* orthorhombic germanium selenide, uniaxial strain ε = -4.5% along [001]: rev-vdW-DF2 direction-averaged hole mass m$_{h}$ (harmonic mean) 0.250 m₀, uniaxial stress (+ tensile, − compressive) -0.896 GPa
* PbCdSeTe (space group R3m, No. 160), biaxially strained by +2.4% in the (10$\bar{1}$0) plane: PBE calculated E$_{g}$ 0.00 eV
* IrPdGeSi (space group Pmn2$_{1}$, No. 31): PBE calculated E$_{g}$ 0.00 eV
* aluminum nitride (space group P$\bar{6}$m2, No. 187): HSE06@PBE calculated E$_{g}$ 1.27 eV [observed: AlN (wurtzite, P63mc): band gap 6.2 eV (300 K, direct)]
* sodium manganese arsenide Na$_{7}$MnAs$_{4}$ (space group P$\bar{4}$2m, No. 111), under an applied pressure of 1 GPa: PBEsol maximum site-projected spin moment 2.737 Bohr magnetons
* strontium palladium oxide Sr$_{2}$PdO$_{3}$ (space group Immm, No. 71), biaxially strained by +1.2% in the (001) plane: PET-OMat-S (machine-learned potential) average volume per atom 15.8 Å3/atom [observed: unstrained Sr2PdO3 (Immm): volume 15.10 Å³/atom (diffraction)]
* Fe$_{2}$PdNi intermetallic (space group P3m1, No. 156): EAM (force field) lowest optical phonon frequency at Γ (imaginary shown as negative) 64.53 1/cm
* triclinic Al2GaInOS5 (space group P1, triclinic), (001) biaxial strain, ε = +1.5%: PBEsol longest In bond length in the first coordination shell 2.685 Å, strain along the (001) plane normal -0.868 %
* Fe$_{6}$PdPt intermetallic (space group P4/mmm, No. 123): PBEsol density 10.67 g/cm^3, nearest-neighbor distance averaged over all atoms 2.595 Å, cell parameter a 3.673 Å, lattice constant c 7.342 Å, mean Pd-site bond distance (CN = 8) 2.594 Å
* lead titanium oxide PbTiO$_{4}$ (space group Cmmm, No. 65), biaxially strained by +1.2% in the (001) plane: PBEsol conduction-band effective mass 0.28 m₀
* cubic sodium tantalate, uniaxial strain ε = -1.5% along [001]: PBE average volume per atom 12.5 Å3/atom [observed: unstrained NaTaO3 (Pm-3m): volume 12.15 Å³/atom (diffraction)]
* Y$_{3}$Sc$_{2}$BN$_{6}$ (space group Cm, No. 8): r2SCAN average volume per atom 13.1 Å3/atom
* Sn$_{2}$Ge$_{3}$Si$_{7}$ (space group Cm, No. 8): PET-MAD-S 1.6 (machine-learned potential) bulk modulus B 71 GPa
* magnesium titanate (space group C2/m, No. 12): PBEsol shortest O–neighbor distance in the first coordination shell 1.750 Å, longest O bond length in the first coordination shell 2.266 Å
* MgCd$_{2}$SSe$_{2}$ (space group Imm2, No. 44): PET-OMat-S (machine-learned potential) (remark: without LO-TO splitting) maximum zone-center phonon frequency (no LO-TO splitting) 310 1/cm
* ordered Hf$_{0.375}$Ti$_{0.625}$Si (space group Pm, No. 6): PBE average volume per atom 15.9 Å3/atom
* ordered Mg$_{0.375}$Zn$_{0.625}$Se (space group Pm, No. 6): r2SCAN conduction-band effective mass 0.16 m₀
* lead zirconium tin oxide Pb$_{2}$ZrSnO$_{6}$ (space group P4/mmm, No. 123): PBE (remark: doubtful) direction-averaged hole mass m$_{h}$ (harmonic mean) 1.633 m₀
* zinc-blende Si$_{0.5}$Ge$_{0.5}$: optB88-vdW direction-averaged hole mass m$_{h}$ (harmonic mean) 0.139 m₀, shear modulus (VRH average) 56.74 GPa, E$_{Hill}$ 134.7 GPa, C$_{11}$ 129.2 GPa, C$_{12}$ 42.84 GPa
* Ru2GeSi (space group P21): HSE06@PBE (remark: doubtful: the step to a band edge, which was taken from another method's bands, may not hold here) calculated minimum direct band gap 0.348 eV [observed: RuSi0.5Ge0.5 (alloy, P213): band gap 0.2 eV (electrical transport)]
* Ga$_{3}$B$_{5}$N$_{6}$P$_{2}$ (space group P3m1, No. 156): HSE06 calculated minimum direct band gap 0.380 eV
* ordered W$_{0.5}$Mo$_{0.5}$S$_{2}$ (space group P$\bar{6}$m2, No. 187), uniaxial strain ε = +3.6% along [0001]: LDA calculated minimum direct band gap 1.634 eV [observed: unstrained W0.5Mo0.5S2 (alloy, 2H, P63/mmc): smallest direct gap 1.94 eV (80 K, reflectance spectroscopy)]
* InB5N6 (space group P-62m), at 2 GPa: r2SCAN+D3(BJ) average volume per atom 9.8 Å3/atom
* ordered Na$_{0.5}$Li$_{0.5}$BF$_{4}$ (space group Amm2, No. 38): PBE+D3(BJ) (remark: doubtful) direction-averaged hole mass m$_{h}$ (harmonic mean) 6.143 m₀